{"compound": "Pd7ZrAs2", "space_group": "Fmmm, no. 69", "system": "Au substitutional on Pd (12-fold site), 1 out of 21", "method": "DFT-LDA", "remark": "doubtful: it includes the strain energy of another functional's geometry", "ΔE_sub [eV]": 0.68}
{"compound": "Cu2CeSi2", "space_group": "I4/mmm, no. 139", "method": "r2SCAN meta-GGA", "ΔHf [eV per atom]": -0.59}
{"compound": "CuGe2P3", "space_group": "Imm2, no. 44", "system": "neutral interstitial O atom, pure-element reservoirs, 30-atom supercell", "method": "PBEsol+D3(BJ)", "remark": "doubtful: it includes the strain energy of another functional's geometry", "E_f [eV]": -1.49}
{"compound": "CdCaCu4Si2Te8", "space_group": "Amm2, no. 38", "method": "HSE06 hybrid DFT", "me* [m0]": 0.14}
{"compound": "Sb2Te3", "space_group": "C2/m", "method": "PET-OMat-S+D3(BJ) (machine-learned potential)", "average volume per atom [Å^3/atom]": 31.9, "expt.": "Sb2Te3 (R-3m): volume 31.97 Å³/atom (302 K, diffraction)"}
{"compound": "MoTaN", "space_group": "Cm, no. 8", "system": "(010) surface plane, d_slab = 5.9 Å", "method": "r2SCAN meta-GGA", "average nearest-neighbor distance [Å]": 1.999}
{"compound": "Co4Fe8Si3Ge", "space_group": "P-43m, no. 215", "method": "HSE06 hybrid DFT", "computed energy gap [eV]": 0.00}
{"compound": "SnGeSTe", "space_group": "Pm, no. 6", "system": "neutral S-on-Te antisite defect, supercell size: 32 atoms", "method": "HSE06 hybrid DFT", "computed largest gap near EF [eV]": 0.269, "computed ε(lowest unoccupied) − ε(highest occupied) [eV]": 0.269}
{"compound": "NiPdCo4", "space_group": "P3m1, no. 156", "method": "DFT (PBEsol)", "average volume per atom [Å^3/atom]": 11.2}
{"compound": "Al5AgSe8", "space_group": "P-42m, no. 111", "method": "AK13", "⟨ε∞⟩": 4.886, "long-wavelength refractive index n∞ averaged over polarisation directions": 2.211, "extraordinary minus ordinary refractive index": -0.004}
{"compound": "PdZn5", "space_group": "P-62m", "system": "neutral Pd vacancy, 36-atom cell, Pd-rich", "method": "HSE06 hybrid DFT", "remark": "doubtful: it includes the strain energy of another functional's geometry", "E_f [eV]": 2.21}
{"compound": "Rh4WV", "space_group": "P2/m, no. 10", "method": "RPA@r2SCAN", "excess enthalpy over a mechanical mixture of I4/mmm WRh2 and I4/mmm VRh2 [meV per atom]": -8.912}
{"compound": "TiW3", "space_group": "Immm", "method": "r2SCAN meta-GGA", "electronic density of states near the Fermi level (within about 0.2 eV) [states/eV per atom]": 0.721, "average electron speed at the Fermi level [10⁵ m/s]": 4.495}
{"compound": "Hf4Fe", "space_group": "I4/m", "system": "(100) surface, 3.8 Å film", "method": "MGGAC", "electronic density of states near the Fermi level (within about 0.2 eV) [states/eV per atom]": 0.832, "spin polarisation in the vicinity of the Fermi level [%]": -26.21, "maximum spin magnetic moment on a single atom [μ_B]": 2.825}
{"compound": "Ta3HfSi2", "space_group": "Fmm2, no. 42", "system": "(110) surface plane, d_slab = 4.4 Å", "method": "DFT (PBEsol)", "γ_surf [J/m²]": 2.46}
{"compound": "Al3V4", "space_group": "I4/mmm, no. 139", "system": "(100) surface plane, d_slab = 7.8 Å", "method": "DFT-LDA", "electronic density of states near the Fermi level (within about 0.2 eV) [states/eV per atom]": 0.933}